DFT results

| Formula | Space group | Case | Theory | Remark | Ionization potential [eV] | experimental value |
|---|---|---|---|---|---|---|
| MgGa2SnAs4(102) slab | I-42m | - | r2SCAN+rVV10 | - | 5.19 | - |
| MgZnS2(112) slab | P-4m2 | - | r²SCAN | - | 6.50 | - |
| beta-Si3N4(11-20) slab | P63/m | - | r2SCAN+rVV10 | - | 5.24 | - |
| Ca2WO5(21-1) slab | P21/c | - | r2SCAN+rVV10 | - | 6.41 | - |
| Sn2Sb2Se5(0001) slab | P-3m1 | - | r²SCAN | - | 5.35 | - |
| KDyCdTe3(010) slab | Cmcm | - | r2SCAN+rVV10 | 4f levels left out | 3.65 | - |
| SrZn2P2 | P-3m1 | (10-11) surface | r2SCAN+rVV10 | - | 3.77 | SrZn2P2 (P-3m1): ionisation energy 5 eV (powder, photoelectron yield spectroscopy) |
| Ba3Sn2(102) slab | P43212 | - | r2SCAN+rVV10 | - | 2.18 | - |
| Mg2HgZnS4(102) slab | I-42m | - | r²SCAN | - | 6.45 | - |
| ullmannite-type BiIrSe(210) slab | - | - | r²SCAN | - | 4.66 | - |
| Ho3AlS6(110) slab | Cmc21 | - | r2SCAN+rVV10 | 4f levels left out | 6.04 | - |
| YSc3O6(111) slab | Ia-3 | - | r²SCAN | - | 6.07 | - |
| NaCd2InTe4(102) slab | I-42m | - | r²SCAN | - | 5.47 | - |
| Li2CuSb(110) slab | F-43m | - | r2SCAN+rVV10 | - | 3.37 | - |
| RbPrTe4(001) slab | P4/nbm | - | r2SCAN+rVV10 | 4f levels left out | 1.57 | - |
| La2MgTiO6(010) slab | P21/c | - | r²SCAN | - | 5.97 | - |
| ilmenite-type CuVO3 | R-3 | (0001) surface | r²SCAN | - | 4.83 | - |
| CuAu-ordered GaAlAs2(112) slab | P-4m2 | - | r²SCAN | - | 5.41 | - |
| TlTeSe2(100) slab | P-1 | - | r2SCAN+rVV10 | - | 4.74 | - |
| Lu2ZrO5(11-2) slab | C2/c | - | r²SCAN | - | 6.48 | - |
| Sr2SbCl(001) slab | I41/amd | - | r²SCAN | - | 4.06 | - |
| Na2ZnBr4(100) slab | Pnma | - | r²SCAN | - | 7.41 | - |
| ZrGe2O6(101) slab | P42/mnm | - | r2SCAN+rVV10 | - | 7.84 | - |
| GaAsO4(011) slab | C2221 | - | r²SCAN | - | 8.25 | - |